Simulation summary

At the DFT-HSE06 level, Sr2CaTi3O9 [P4/mmm, tetragonal] shows a calculated smallest direct gap of 3.80 eV, a density of 4.78 g/cm3 and a decomposition energy ΔEd (compound minus competing phases) of 20 meV atom⁻¹.

At the phonons alone in r2SCAN, at 300 K level, Y2InSe [Cmcm] shows an electron λ_mfp (300 K, r2SCAN, any SOC correction applied) of 6.0 nm and a phonon contribution to the electrical resistivity at 300 K of 46.53 μΩ·cm.

At the DFT-r2SCAN level, the (210) face of antiperovskite Y3TlC [Pm-3m, cubic] shows a surface energy σ of 1.54 J m-2.

According to DFT-HSE06, SrTiTeO6 [P312, trigonal] has a calculated band gap of 4.30 eV.

At the DFT-r2SCAN level, the (010) surface of Ti3Sn7O20 [Cmmm] shows a valence band maximum below the vacuum level of 7.71 eV.

At the r2SCAN+rVV10 level, TeSeBr [P-1, triclinic] shows a phonon mean-free-path at a normalised accumulated thermal conductivity of 0.5 at 300 K (Peierls–Boltzmann equation, r²SCAN) of 5.6 nm and a four-phonon contribution to the total scattering rate of heat-carrying phonons at 300 K (BTE, r2SCAN) of 14.9 %.

At the HSEsol level, Ag2S [Cmcm, orthorhombic] shows a net spin moment of 0.00 μB per atom.

At the r2SCAN+U level, Au2V2O7 [C2/c, monoclinic] shows a bulk modulus of 33 GPa.

According to DFT-r2SCAN, the (110) surface of KLa2NbO6 [P21/c] has a surface energy σ of 0.71 J m-2.

At the PBE0 level, scheelite-type CaMoO4 [I4_1/a, tetragonal] shows an average volume per atom of 13.1 Å3/atom. When CaMoO4 (I41/a) is measured, the volume is 12.99 Å³/atom (298 K, diffraction).

At the G₀W₀@r2SCAN level, Y4RuIn3 [P4/mmm, tetragonal] shows an excited-electron lifetime at 2 eV from one-shot GW of 6.1 fs, an electron IMFP at 2 eV (G0W0) of 2.0 nm, an electron IMFP at 5 eV (G0W0) of 0.6 nm, a hot-hole lifetime at 2 eV (G0W0) of 6.4 fs and an inelastic scattering length of holes at 2 eV in the G0W0 approximation of 1.7 nm.

At the Boltzmann equation in r2SCAN+rVV10, with Be's mass set to 200.6 level, Cu2BeGeTe4 [I-4] (temperature: 300, mass of: Be, mass: 200.6) shows a directionally averaged κL at 300 K from the r2SCAN phonon BTE with one element's mass altered of 8.41 W m⁻¹ K⁻¹, a lattice thermal conductivity along the most conductive direction at 300 K (BTE, r2SCAN, atomic mass of one element changed) of 8.65 W m⁻¹ K⁻¹, a minimum over directions of the lattice thermal conductivity κl at 300 K from r2SCAN Boltzmann transport with mass substitution on one element of 7.92 W m⁻¹ K⁻¹, a κ_lat anisotropy ratio (max/min) at 300 K from the r2SCAN phonon BTE with mass substitution on a single element of 1.09, a κ_lat (avg., isotopically pure, 300 K, r2SCAN-BTE, mass of one element modified) of 8.51 W m⁻¹ K⁻¹ and a mean phonon Γ/ω at 300 K (r2SCAN BTE, atomic mass of one species altered) of 1.24 %.

According to DFT-r2SCAN, Hf4CO [P2_1/c, monoclinic] has a principal plasma energy ratio ħω_p,mid/ħω_p,max of 0.68, a planar-surface αs of 49 %, a T_vis (daylight, 200 nm thick film) of 0.00 %, a −ε′/ε″ (555 nm) of 0.00, a reflectance R at λ = 555 nm of 42 % and a difference in reflectivity between polarization directions at a wavelength of 555 nm of 13 points.

According to DFT-HSE06, CuBe2GaS4 [I-4, tetragonal] has a calculated band gap of 3.38 eV.

According to DFT-r2SCAN, Tm4RhAg [F-43m, cubic] has an average volume per atom of 23.9 Å3/atom.

At the r2SCANh level, Sr2CaWO6 [Pmmn, orthorhombic] shows an E_form of -2.98 eV/atom.

At the Ziman's formula (on r2SCAN's electron-phonon coupling, with PBEsol's spin-orbit correction) level, Hf3ZnN [Cmcm] (spin-orbit: if heavy) shows a phonon-limited TCR at 300 K (r2SCAN, including any SOC correction) of 0.366 % per K.

At the DFT-r2SCAN level, the (112) face of Ca5Sn3O [I4/mcm, tetragonal] shows an E_vac − EF of 2.86 eV.

At the the bands' velocities (r2SCAN, with PBEsol's spin-orbit correction) level, Ta2Re [P-3m1, trigonal] shows an unscreened plasma frequency (r2SCAN, spin-orbit corrected where applicable) of 6.27 eV.

According to DFT-r2SCAN, HfS [P4/nmm, tetragonal] has a net spin moment of 0.00 μB per atom.

At the BSE on r2SCAN level, SiP2O7 [P6_3/m, hexagonal] shows an O K-edge linear dichroism of 1.25 Mb and a redshift of the first oxygen K-edge peak from the conduction band onset by the Bethe-Salpeter equation of 1.2 eV.

At the r2SCANh level, ordered Sr0.75Ca0.25O [Pm-3m, cubic] shows a calculated smallest direct gap of 4.66 eV, a calculated band gap including spin-orbit coupling of 4.63 eV, a density of 4.66 g/cm3 and a decomposition energy ΔEd (compound minus competing phases) of 37 meV atom⁻¹.

According to r2SCAN+rVV10, beta-Nb2N has a principal plasma energy ratio ħω_p,mid/ħω_p,max of 0.79, a planar-surface αs of 44 %, a T_vis (daylight, 10 nm thick film) of 18 %, a −ε′/ε″ (633 nm) of 0.00, a reflectance R at λ = 633 nm of 56 % and a difference in reflectivity between polarization directions at a wavelength of 633 nm of 8 points.

At the HSE06 with spin-orbit coupling level, Sc4GeTe4 [C2/m, monoclinic] shows a signed inversion gap at the HSE06 level (positive if normal, negative if inverted) of 0.61 eV, a HSE06 band gap including spin–orbit coupling of 0.00 eV and a topological bandgap Eg,topo (HSE06) of 0.00 eV.

According to r2SCAN+rVV10, CrGeS3 [R-3, rhombohedral] has an average volume per atom of 19.4 Å3/atom.

According to Boltzmann equation in the hybrid HSE06, AgZnInTe3 [Cm, monoclinic] has a HSE06 BTE fraction of phonon thermal conductivity arising from intermode tunneling at 300 K of 2.07 %, an anisotropy factor κ_lat(max)/κ_lat(min) at T = 300 K from the BTE with the HSE06 hybrid functional of 1.25, a lowest principal lattice thermal conductivity (LTC) at 300 K from an HSE06 phonon BTE calculation of 2.63 W m⁻¹ K⁻¹, a HSE06-BTE average phonon linewidth normalized by frequency at 300 K of 2.31 %, an average lattice thermal conductivity at 300 K from the Boltzmann transport equation (HSE06) of 2.94 W m⁻¹ K⁻¹ and an isotropically averaged κph for 20 nm grains at 300 K at the HSE06 level of 0.878 W m⁻¹ K⁻¹.

At the Meep, on r2SCAN+U with the gap of HSE06 level, Y3VO6 [Cmc2_1, orthorhombic] shows a wire-grid polarizer extinction ratio at 365 nm of 1.2 dB and an optical transmission through the wire-grid polarizer (WGP) at 365 nm of 92 %.

According to DFT-r2SCAN, LaNi5H7 [Cmc2_1, orthorhombic] has a calculated band gap of 0.00 eV.

According to r2SCAN0, cubic double perovskite Ba2ZnWO6 has an E_form of -2.70 eV/atom.

At the DFT-r2SCAN level, pyrochlore Y2Ge2O7 [Fd-3m, cubic] shows a κ_lat along the a axis at 300 K from the phonon Boltzmann equation in r2SCAN of 7.61 W m⁻¹ K⁻¹, a lattice thermal conductivity along the b axis at 300 K (BTE, r2SCAN) of 7.61 W m⁻¹ K⁻¹, a r2SCAN BTE lattice thermal conductivity along c at 300 K of 7.61 W m⁻¹ K⁻¹, a phonon mean-free-path at a normalised accumulated thermal conductivity of 0.5 at 300 K (Peierls–Boltzmann equation, r²SCAN) of 64.5 nm, a r2SCAN-BTE orientationally averaged lattice thermal conductivity at 300 K in the isotopically pure limit of 7.64 W m⁻¹ K⁻¹ and a four-phonon contribution to the total scattering rate of heat-carrying phonons at 300 K (BTE, r2SCAN) of 7.9 %.

According to DFT-HSE06, RbCuHfTe3 [P21/m] has an E_form of -0.94 eV/atom.

At the r2SCAN, harmonic level, LaTiNbO6 [P3] shows a min. optical phonon freq. at Γ (DFT-r2SCAN, neg. if imag.) of 105 cm^-1, a frequency of the top phonon branch at Γ at the r2SCAN level, ignoring LO-TO splitting of 748 cm^-1, a lowest phonon frequency at cell-doubling wave vectors from r2SCAN (negative values denote imaginary modes) of 10 cm^-1, a r2SCAN most negative phonon frequency (0 if no imaginary modes) of 0 cm^-1, a maximum phonon frequency (r2SCAN) of 773 cm^-1 and a mean phonon wavenumber at the r²SCAN level of 354 cm^-1.